With SevenNet-0 (machine-learned potential), we obtain for rhombohedral ScGaAl$_{2}$O$_{6}$ (R3, rhombohedral) a Voigt–Reuss–Hill shear modulus of 94.74 GPa, a Hill Young's modulus E$_{H}$ of 246.3 GPa, an elastic stiffness coefficient c$_{11}$ of 357.1 GPa, an elastic stiffness coefficient c$_{12}$ of 160.8 GPa, an elastic stiffness coefficient c$_{13}$ of 121.9 GPa and an elastic stiffness coefficient c$_{33}$ of 330.2 GPa.

With r²SCAN, we obtain for orthorhombic LiNb$_{2}$O$_{5}$ (Cmcm, orthorhombic) a mean density of states in a window of roughly ±0.4 eV centred on E$_{F}$ of 0.201 states/eV per atom.

Experimentally, AlN (wurtzite, P63mc) has a transverse speed of sound of 6333 m/s and a Debye temperature of 1150 K. With AM05, we obtain for layered hexagonal AlN (P63/mmc) a transverse acoustic velocity v$_{T}$ in polycrystalline form of 5.968 km s⁻¹ and a Debye temperature from elastic constants of 923.7 K.

Calculations on orthorhombic Rb$_{2}$CuCl$_{4}$ (Cmce, orthorhombic) (+1% biaxial strain in the (001) plane) with vdW-DF-cx yield a calculated energy band gap of 0.00 eV.

Calculations on rhombohedral ordered Sn$_{3}$P$_{0.5}$As$_{1.5}$ (R-3m, rhombohedral) (on the lattice of Cd6PAs3) with PBEsol yield an average nearest-neighbour interatomic distance of 2.668 angstrom and an average nearest-neighbor distance at the 4-coordinate Sn site of 2.726 angstrom.

Calculations on monoclinic FeNi$_{2}$ZnAl$_{2}$ (Pm, monoclinic) (+2% uniaxial strain along [001]) with PBE yield an average volume per atom of 12.1 Å3/atom.

With PBE, we obtain for LiCu2P2 (I4/mmm) (+2.4% uniaxial strain along [001]) a mean density of states in a window of roughly ±0.2 eV centred on E$_{F}$ of 0.195 states/eV per atom and a strain energy of 3.973 meV atom⁻¹.

Calculations on tetragonal ordered Ga$_{0.25}$In$_{0.25}$Al$_{0.5}$N (P4/mmm, tetragonal) (at 8 GPa) with HSE06@PBE yield a calculated energy band gap of 2.61 eV.

With PBEsol, we obtain for a 2D sheet of Pb$_{3}$GeSSe$_{2}$Te (remark: doubtful) an electron affinity of 3.63 eV.

Calculations on La2RuAlO6 (P4/mmm) (at 2.5 GPa) with PBEsol yield a mean density of states in a window of roughly ±0.2 eV centred on E$_{F}$ of 0.348 states/eV per atom and an electron spin polarization in an energy window around E$_{F}$ of -4.62 %.

Calculations on Zn3SSeTe (P3m1) with SevenNet-0 (machine-learned potential) yield a lowest ω$_{opt}$(Γ) (< 0 if imaginary) of 43.12 cm^-1.

In the lab, NbOCl3 (P-421m) shows a volume of 23.43 Å³/atom (diffraction). Calculations on tetragonal NbOCl$_{3}$ (P-42$_{1}$m, tetragonal) with r²SCAN+D3(BJ) yield an average volume per atom of 22.9 Å3/atom.

With HSEsol, we obtain for a 2D sheet of GaSe (-0.8% uniaxial strain along a shortest lattice vector) an electron affinity of 3.40 eV.

With MACE-MPA-0 (machine-learned potential), we obtain for monoclinic FeMn$_{3}$Te$_{4}$ (C2/m, monoclinic) an average volume per atom of 22.5 Å3/atom.

With optB86b-vdW, we obtain for tetragonal TaSbO$_{5}$ (I4mm, tetragonal) a calculated energy band gap of 2.00 eV.

With PBEsol, we obtain for SnGe3 (P-4m2) an average volume per atom of 25.7 Å3/atom.

With MS2, we obtain for trigonal Al$_{3}$PAs$_{2}$ (P3m1, trigonal) a calculated min. direct gap of 2.838 eV.

Calculations on B2 MnPd (+2% uniaxial strain along [001], other dimensions held) with PBEsol yield an average nearest-neighbour interatomic distance of 2.659 angstrom, a min. Pd–1NN distance of 2.659 angstrom and a distance from palladium to the furthest atom in its first coordination sphere of 2.659 angstrom.

With LDA, we obtain for orthorhombic Ba$_{3}$Zr$_{2}$SnO$_{9}$ (Cmmm, orthorhombic) (at 10 GPa) (remark: doubtful) a harmonic average of the effective mass of holes over crystal directions of 1.082 m_e.

With EAM (force field), we obtain for Fe2Co3Ni3 (P4mm) (+1.5% biaxial strain in the (001) plane) an average volume per atom of 11.2 Å3/atom.

In experiments on ErSb (Fm-3m), the volume is 28.46 Å³/atom (diffraction). Calculations on rock-salt ErSb (Fm-3m, cubic) with PBE yield an average volume per atom of 30.4 Å3/atom.

With GFN1-xTB (tight binding), we obtain for orthorhombic RuCo$_{2}$NiSi$_{8}$ (Cmmm, orthorhombic) (remark: doubtful: it relaxed to a cell whose proportions differ from the given one's by over 8%) a bulk modulus B$_{0}$ of 131 GPa.

Calculations on orthorhombic ordered Sn$_{0.1}$Si$_{0.4}$Ge$_{0.5}$ (Imm2, orthorhombic) (-1% biaxial strain in the (001) plane) with PBEsol yield a strain energy of 2.228 meV atom⁻¹ and an average in-plane stress (tensile positive) of -1.462 GPa.

With PBE, we obtain for monoclinic ordered Mg$_{0.375}$Cd$_{0.125}$Zn$_{0.5}$O (Pm, monoclinic) (+2.4% biaxial strain in the (001) plane, other dimensions held) a strain energy of 11.01 meV atom⁻¹ and an average in-plane stress (tensile positive) of 5.742 GPa.